DFT results

Compound; Symmetry; Case; Functional; Mean atomic volume [Å³/atom]; expt.
C4F12O5Sb2; C2/c; at 1 GPa; HSE06+D3(BJ); 13.3; C4F12O5Sb2 (C2/c) at ambient pressure: volume 14.76 Å³/atom (diffraction)
RbLi2BrCl2; Immm; +1.6% [010] uniaxial strain; DFT-LDA; 22.5; -
NbP2; C2/m; biaxial ε_∥ = -1%, (010) plane; HSE06 hybrid DFT; 15.5; -
Zn4TeSSe2; P1; -; Stillinger-Weber (force field); 23.6; -
Al5P4Sb; R3m; +0.75% [0001] uniaxial strain; DFT (PBEsol); 22.1; -
HfTiGe; P-62m; -1% [11-20] uniaxial strain; PET-MAD-S 1.6 (machine-learned potential); 17.6; -
Sc3Zr2N4; R-3m; -; r2SCAN meta-GGA; 13.2; -
Ni2GeSi; P21/m; biaxial ε_∥ = +2%, (001) plane; DFT (PBEsol); 12.7; -
B4NP2As; P3m1; pressure: 7.5 GPa; TPSS; 10.4; -
IrGe; P63mc; -; r2SCAN meta-GGA; 20.7; IrGe (Pnma): volume 15.37 Å³/atom (diffraction)
C2H5NO2; P31; pressure: 4 GPa; r2SCAN+rVV10; 6.8; C2H5NO2 (P31) at ambient pressure: volume 7.80 Å³/atom (173 K, diffraction)
Cd3Hg5Se4Te4; R3m; -; Stillinger-Weber (force field); 30.8; -